DFT (PBE) predicts that Sn2Pb3Si3 [Pm] (at 3 GPa) has a lattice constant a of 7.407 Å, a lattice constant b of 3.878 Å, a lattice constant c of 8.278 Å, a density of 6.588 g/cm³, a mean distance to the nearest neighbour of 2.547 Å and a shortest distance from Pb to its first shell of neighbours of 2.669 Å.

r2SCAN meta-GGA predicts that cubic perovskite CsCaBr3 [Pm-3m] has a lattice constant a of 5.712 Å, a density of 3.676 g/cm³, a mean distance to the nearest neighbour of 3.093 Å, a shortest distance from Br to its first shell of neighbours of 2.856 Å and a longest distance from Br to its first shell of neighbours of 2.856 Å. Measurements on CsCaBr3 (Pm-3m) find a = 5.69 Å. Measurements on CsCaBr3 (Pm-3m) find a density of 3.72 g/cm³ (Eu2+-doped).

DFT (PBE) predicts that InN [F-43m] (+2% biaxial strain in the (111) plane) has a lattice constant a of 5.086 Å, a density of 6.508 g/cm³, a mean distance to the nearest neighbour of 2.188 Å, a shortest distance from In to its first shell of neighbours of 2.188 Å, a longest distance from In to its first shell of neighbours of 2.208 Å and a strain normal to the (111) plane of -1.213 %. Experiment gives unstrained InN (3C, F-43m) a = 4.98 Å (298 K). Experiment gives unstrained InN (cubic, F-43m) a density of 6.97 g/cm³ (X-ray).

PBE+D3(BJ) gives Hf$_5$S$_7$Se$_3$ [P3m1, no. 156] a lattice constant a of 3.638 Å, a lattice constant c of 29.34 Å, a density of 6.685 g/cm³ and a mean distance to the nearest neighbour of 2.575 Å.

DFT (PBE) gives Er$_3$NiGe$_2$ [Pnma, no. 62] a lattice constant a of 11.27 Å, a lattice constant b of 4.133 Å and a lattice constant c of 11.19 Å.

DFT (PBEsol) predicts that Pd$_2$NiPtGe$_4$ [Pm, no. 6] (+1.5% (100) biaxial strain) has a lattice constant a of 5.530 Å, a lattice constant b of 3.632 Å, a lattice constant c of 6.170 Å, a density of 10.14 g/cm³, a mean distance to the nearest neighbour of 2.443 Å and a shortest distance from Ni to its first shell of neighbours of 2.406 Å.

DFT (PBE) gives Ge$_3$Si$_7$ [R3m, no. 160] (-1.5% (0001) biaxial strain) a lattice constant a of 3.862 Å, a lattice constant c of 48.27 Å, a density of 3.312 g/cm³, a mean distance to the nearest neighbour of 2.371 Å, a shortest distance from Si to its first shell of neighbours of 2.362 Å and a longest distance from Si to its first shell of neighbours of 2.423 Å.

r2SCAN meta-GGA predicts that YScInN$_3$ [C2/m, no. 12] (C2/m-ordered, unlike-pair fraction 71%) has a lattice constant a of 10.43 Å, a lattice constant b of 4.723 Å, a lattice constant c of 6.680 Å, a density of 6.187 g/cm³, a mean distance to the nearest neighbour of 2.293 Å and a β of the conventional cell of 108.6 °.

r2SCAN meta-GGA predicts that Mg$_3$Cu$_2$O$_4$Cl$_2$ [I4/mmm, no. 139] (external pressure of 6 GPa) has a lattice constant a of 3.718 Å, a lattice constant c of 18.63 Å, a density of 4.320 g/cm³, a mean distance to the nearest neighbour of 2.115 Å, a shortest distance from Mg to its first shell of neighbours of 2.288 Å and a longest distance from Mg to its first shell of neighbours of 2.339 Å.

DFT (PBEsol) predicts that PbZrO$_3$ (PZO) [P4mm, no. 99] (+1.5% (001) biaxial strain) has a lattice constant a of 4.175 Å, a lattice constant c of 4.193 Å, a density of 7.870 g/cm³, a mean distance to the nearest neighbour of 2.146 Å, a shortest distance from Zr to its first shell of neighbours of 1.976 Å and a longest distance from Zr to its first shell of neighbours of 2.217 Å. When unstrained PbZrO3 (Pbam) is measured, the density is 8.3 g/cm³.

DFT (PBEsol) predicts that Cd3ZnSe4 [Pm] (at 8 GPa) has a lattice constant a of 6.697 Å, a lattice constant b of 4.031 Å, a lattice constant c of 7.059 Å, a density of 6.260 g/cm³, a mean distance to the nearest neighbour of 2.449 Å and a shortest distance from Zn to its first shell of neighbours of 2.357 Å.

DFT (PBE) gives MgGeO$_3$ (magnesium metagermanate) [I4/mcm, no. 140] (external pressure of 10 GPa) a lattice constant a of 5.083 Å, a lattice constant c of 7.309 Å, a density of 5.098 g/cm³, a mean distance to the nearest neighbour of 1.925 Å, a shortest distance from Mg to its first shell of neighbours of 2.201 Å and a longest distance from Mg to its first shell of neighbours of 2.201 Å. As measured, MgGeO3 (ilmenite, R-3) at ambient pressure has a density of 4.97 g/cm³.